Calculations on Ge2Si (I-4m2) with PET-MAD-S 1.6 (machine-learned potential) yield an average volume per atom of 22 Å³/atom.

Calculations on W2V2Se3Te5 (P3m1) (spins ferromagnetic) with rev-vdW-DF2 yield an average volume per atom of 23 Å³/atom.

Calculations on GeBiSbTe4 (R-3m) (at 8 GPa) with DFT-LDA yield an average volume per atom of 27 Å³/atom.

Calculations on hcp Fe with GGA-PBE (remark: doubtful) yield an average volume per atom of 10 Å³/atom. When Fe (Im-3m) is measured, the volume is 11.76 Å³/atom (298 K, diffraction).

Calculations on Mn2PtNiSb2 (P-62m) with SCAN yield an average volume per atom of 17 Å³/atom.

With GGA-PBEsol, we obtain for Ruddlesden–Popper K2NiF4 an average volume per atom of 15 Å³/atom. As measured, it has a volume of 14.99 Å³/atom (diffraction).

Calculations on Zn8S5Se3 (P3m1) (+2% uniaxial strain along [1-100]) with GGA-PBEsol yield an average volume per atom of 21 Å³/atom.

Calculations on TaWCr2N2 (P4mm) with GGA-PBE (remark: doubtful) yield an average volume per atom of 11 Å³/atom.

Calculations on ZrSi2 (Cmcm) with SevenNet-l3i5 (machine-learned potential) yield an average volume per atom of 17 Å³/atom. Measurements on ZrSi2 (Cmcm) find a volume of 16.79 Å³/atom (diffraction).

Calculations on Sc4IrPtGa2 (R-3m) (-1.6% biaxial strain in the (0001) plane) with PET-OMat-S (machine-learned potential) yield an average volume per atom of 18 Å³/atom.

Calculations on Ag4Cu3In3 (Amm2) (at 10 GPa) with PET-OMat-S (machine-learned potential) yield an average volume per atom of 16 Å³/atom.

With MACE-MPA-0 (machine-learned potential), we obtain for HfZrO4 (Pmmn) (+2.4% biaxial strain in the (001) plane) an average volume per atom of 12 Å³/atom.

Calculations on Sr3HfZr2O9 (Cmmm) with SevenNet-l3i5 (machine-learned potential) yield an average volume per atom of 15 Å³/atom.

Calculations on Ni4CuAl5 (P-6m2) with GGA-PBEsol yield an average volume per atom of 12 Å³/atom.

Calculations on SnGe9 (Imm2) (-1% biaxial strain in the (100) plane) with GGA-PBE yield an average volume per atom of 25 Å³/atom.

Calculations on MgGaP2C2 (Pmm2) with r²SCAN yield an average volume per atom of 17 Å³/atom.

With GGA-PBEsol, we obtain for SnSi5Ge6 (Pmm2) (-1% uniaxial strain along [100]) an average volume per atom of 22 Å³/atom.

With MACE-MPA-0 (machine-learned potential), we obtain for Ni2Cu3 (R-3m) an average volume per atom of 11 Å³/atom.

Calculations on MnNi3 (P4/mmm) with GGA-PBE (remark: not the ground state) yield an average volume per atom of 11 Å³/atom. As measured, MnNi3 (Pm-3m) has a volume of 11.60 Å³/atom (diffraction).

Calculations on GaAl2P3 (I-4m2) with GGA-PBEsol yield an average volume per atom of 20 Å³/atom.

Calculations on fluorite-type NiSi2 (-2% uniaxial strain along [001]) with GGA-PBEsol yield an average volume per atom of 13 Å³/atom. Experiment gives unstrained NiSi2 (Fm-3m) a volume of 13.17 Å³/atom (diffraction).

With PBE+D3, we obtain for wurtzite InSb an average volume per atom of 35 Å³/atom. Experimentally, InSb (F-43m) has a volume of 34.12 Å³/atom (diffraction).

With GGA-PBE, we obtain for Au4In3Sn (Pmm2) (+1.5% biaxial strain in the (010) plane) an average volume per atom of 22 Å³/atom.

With r²SCAN, we obtain for Ba2SrWO6 (R-3) (-0.5% uniaxial strain along [0001]) an average volume per atom of 16 Å³/atom.

Calculations on Ga2AlP3 (I-4m2) with PET-MAD-S 1.6+D3(BJ) (machine-learned potential) yield an average volume per atom of 20 Å³/atom.

Calculations on HfGeSi2O8 (C2) with SevenNet-l3i5+D3(BJ) (machine-learned potential) yield an average volume per atom of 16 Å³/atom.

Calculations on D022 TiAl3 (I4/mmm) with PET-OMat-S (machine-learned potential) yield an average volume per atom of 16 Å³/atom.

With MACE-MPA-0+D3(BJ) (machine-learned potential), we obtain for KBiHfTiO6 (F-43m) an average volume per atom of 13 Å³/atom.

Calculations on Ge2As2STe4 (Cm) with r²SCAN yield an average volume per atom of 28 Å³/atom.

With GGA-PBE, we obtain for TiNb2N3 (C2/m) (-2.4% biaxial strain in the (001) plane) an average volume per atom of 10 Å³/atom.

Calculations on Sn5CdO6 (P4mm) (at 4 GPa) with PBE+D3(BJ) yield an average volume per atom of 16 Å³/atom.

Calculations on Ti3Nb3Al2C4 (P-3m1) (+2% biaxial strain in the (0001) plane) with GGA-PBEsol yield an average volume per atom of 13 Å³/atom.